## tetragonal Nb₄Ru₅Zn [#123]
r²SCAN results
mean atomic volume: 15.3 Å³/atom

## tetragonal AgBa₈ [#139]
r²SCAN results
mean atomic volume: 57.0 Å³/atom

## triclinic C₁₀H₅FO₃ [#2]
r2SCAN+rVV10 results
mean atomic volume: 9.7 Å³/atom
experimental value: volume 10.53 Å³/atom (293 K, diffraction)

## cubic Be₁₃Eu [#226]
r²SCAN results
mean atomic volume: 9.7 Å³/atom

## orthorhombic BrClNi₂Se₂ [#25]
r2SCAN+rVV10 results
mean atomic volume: 20.1 Å³/atom

## cubic gadolinium mononitride [#225]
r²SCAN results
mean atomic volume: 15.4 Å³/atom
experimental value: volume 15.62 Å³/atom (diffraction)

## Rb2CrVS4 [C2/c]
r2SCAN+rVV10 results
mean atomic volume: 27.0 Å³/atom

## cubic AgAlF₆Fr₂ [#225]
r²SCAN results
mean atomic volume: 17.1 Å³/atom

## tetragonal Ga₄La₂PtRh₃ [#115]
r²SCAN results
mean atomic volume: 18.9 Å³/atom

## La3Cu4Ga4 [Immm]
r²SCAN results
mean atomic volume: 20.6 Å³/atom

## BaMoF7 [P21/c]
r2SCAN+U results
mean atomic volume: 15.3 Å³/atom

## hexagonal ordered TaSe₁.₅S₀.₅ [#187]
r2SCAN+rVV10 results
mean atomic volume: 21.7 Å³/atom

## C16H14Cr2O4Se [C2/c]
r2SCAN+rVV10 results
mean atomic volume: 10.6 Å³/atom

## VPd12Cu3 [P4/mmm]
r²SCAN results
mean atomic volume: 14.2 Å³/atom

## monoclinic In₅Nb₄Ni₂ [#10]
r²SCAN results
mean atomic volume: 18.3 Å³/atom

## tetragonal Ba₂Bi₄PdRh₃ [#115]
r2SCAN+rVV10 results
mean atomic volume: 25.0 Å³/atom

## monoclinic C₆H₁₀Cl₄CuN₈ [#14]
r2SCAN+rVV10 results
mean atomic volume: 11.1 Å³/atom
experimental value: volume 11.56 Å³/atom (150 K, diffraction)

## triclinic CoFe₃ [#2]
r²SCAN results
mean atomic volume: 11.5 Å³/atom

## orthorhombic AlSc₃Zr₄ [#71]
r²SCAN results
mean atomic volume: 22.9 Å³/atom

## C14H10Li2O6 [P21/c]
r2SCAN+rVV10 results
mean atomic volume: 9.3 Å³/atom

## BaTeF6 [P21/c]
r²SCAN results
mean atomic volume: 15.8 Å³/atom
experimental value: BaTeF6 (Fdd2): volume 16.11 Å³/atom (diffraction)

## trigonal Br₆CaRbU [#163]
r2SCAN+U results
mean atomic volume: 40.6 Å³/atom

## hexagonal Al₃Nb₂Ni [#194]
r²SCAN results
mean atomic volume: 14.8 Å³/atom

## triclinic AsCu₂FeO₆ [#1]
r2SCAN+U results
mean atomic volume: 9.8 Å³/atom

## tetragonal As₂PdRhSr [#119]
r²SCAN results
mean atomic volume: 19.7 Å³/atom

## tetragonal Cl₂CsF₂In [#123]
r2SCAN+rVV10 results
mean atomic volume: 25.0 Å³/atom

## cubic AgNTi₃ [#221]
r²SCAN results
mean atomic volume: 14.1 Å³/atom

## tetragonal Ca₂Ga₄NiZn₃ [#115]
r²SCAN results
mean atomic volume: 18.2 Å³/atom

## rhombohedral AcB₂O₆Sc [#148]
r²SCAN results
mean atomic volume: 12.3 Å³/atom

## monoclinic Mn₄P₃ [#12]
r²SCAN results
mean atomic volume: 13.6 Å³/atom

## TiW3N4 [Pm-3m]
r²SCAN results
mean atomic volume: 10.0 Å³/atom

## Bi14MoO24 [P1]
r²SCAN results
mean atomic volume: 17.1 Å³/atom